## orthorhombic Hf$_2$TiGeO$_8$ (Pmmm)
WC results
volume: 11.2 Å^3/atom

## monoclinic Co$_3$ZnF$_8$ (cobalt zinc fluoride) (P2/m)
LDA+U results
volume: 10.8 Å^3/atom

## monoclinic SnSi$_3$O$_8$ (C2/m)
DFT-PBEsol results
volume: 8.9 Å^3/atom

## orthorhombic HZO (Pmmn)
DFT (LDA) results
volume: 10.7 Å^3/atom

## rhombohedral ScIn$_2$GaO$_6$ (scandium indium gallium oxide) (R3)
DFT-PBE results
volume: 12.1 Å^3/atom

## cubic NaPb$_2$ReO$_6$ (sodium lead rhenium oxide) (Fm$\bar{3}$m)
DFT-PBEsol results
volume: 13.4 Å^3/atom

## rock-salt zirconium mononitride
rev-vdW-DF2 results
volume: 12.1 Å^3/atom
experimental value: volume = 11.99 Å³/atom (diffraction)

## orthorhombic HfWO$_4$ (hafnium tungsten oxide) (Cmmm)
PET-OMat-S (machine-learned potential) results
remark: doubtful: it relaxed to a cell whose proportions differ from the given one's by over 8%
volume: 12.6 Å^3/atom

## YAlGaN3 (Cc)
DFT-PBEsol results
volume: 12.7 Å^3/atom

## triclinic CoNiCd$_2$Sb$_8$ (cobalt nickel cadmium antimonide) (P$\bar{1}$)
SevenNet-l3i5 (machine-learned potential) results
volume: 24.7 Å^3/atom

## orthorhombic Ta-Nb-W-Mo compound TaNbW$_2$Mo$_2$ (Amm2)
SevenNet-l3i5 (machine-learned potential) results
volume: 16.7 Å^3/atom

## ZnAl2Se4 (I-4)
DFT-PBE results
volume: 24.8 Å^3/atom
experimental value: volume = 23.58 Å³/atom (diffraction)

## tetragonal K-Ag compound KAg (P4/mmm)
DFT-PBE results
volume: 35.2 Å^3/atom

## 3R-WS2 (R3m)
PBE+D3(BJ) results
volume: 17.4 Å^3/atom
experimental value: volume = 17.74 Å³/atom (diffraction)

## CdO (Fm-3m)
SevenNet-0 (machine-learned potential) results
volume: 13.7 Å^3/atom
experimental value: volume = 12.94 Å³/atom (diffraction)

## ThCr2Si2-type BaRh$_2$As$_2$ (I4/mmm)
MACE-MPA-0 (machine-learned potential) results
volume: 22.3 Å^3/atom

## orthorhombic In$_3$AlN$_4$ (indium aluminum nitride) (Pmmm)
MACE-MPA-0 (machine-learned potential) results
volume: 11.9 Å^3/atom

## monoclinic Ga$_3$AsP$_2$ (Cc)
r²SCAN+rVV10 results
volume: 20.8 Å^3/atom

## monoclinic Ga$_2$AlInO$_6$ (gallium aluminum indium oxide) (Cm)
AM05 results
volume: 11.4 Å^3/atom

## thortveitite-type Mg2As2O7 (C2/m)
DFT-PBEsol results
volume: 11.9 Å^3/atom
experimental value: volume = 11.77 Å³/atom (diffraction)

## tetragonal RuPdNiSi$_6$ (ruthenium palladium nickel silicide) (I4mm)
PET-OMat-S (machine-learned potential) results
volume: 14.9 Å^3/atom

## B6AlInP4As4 (P1)
PET-MAD-S 1.6 (machine-learned potential) results
volume: 15.0 Å^3/atom

## 2H-copper(I) aluminate
SevenNet-l3i5 (machine-learned potential) results
volume: 10.2 Å^3/atom
experimental value: volume = 9.99 Å³/atom (diffraction)

## hexagonal Mo-Pb compound MoPb$_2$ (P6$_2$22)
MACE-MPA-0 (machine-learned potential) results
volume: 22.6 Å^3/atom

## rhombohedral Fe-Pt-Ni compound FePt$_2$Ni (R3m)
EAM (force field) results
volume: 13.0 Å^3/atom

## WC-type molybdenum mononitride
SevenNet-l3i5 (machine-learned potential) results
volume: 10.3 Å^3/atom
experimental value: MoN (P63mc): volume = 10.01 Å³/atom (diffraction)

## monoclinic Cu-Zr compound CuZr$_2$ (C2/m)
SevenNet-l3i5 (machine-learned potential) results
remark: doubtful: it relaxed to a cell whose proportions differ from the given one's by over 8%
volume: 19.7 Å^3/atom
experimental value: CuZr2 (I4/mmm): volume = 19.33 Å³/atom (diffraction)

## β-HgS (F-43m)
PET-MAD-S 1.6 (machine-learned potential) results
volume: 26.1 Å^3/atom
experimental value: volume = 25.05 Å³/atom (diffraction)

## orthorhombic Lu$_2$TaNbO$_8$ (lutetium tantalum niobium oxide) (Immm)
DFT-PBEsol results
volume: 12.7 Å^3/atom

## BaSO3 (P21/m)
DFT-PBEsol results
volume: 15.9 Å^3/atom

## bromellite (beryllia)
PET-OMat-S (machine-learned potential) results
volume: 7.1 Å^3/atom
experimental value: volume = 6.90 Å³/atom (diffraction)

## rhombohedral In$_2$AlGaZn$_2$O$_8$ (R3m)
LDA+U results
volume: 11.1 Å^3/atom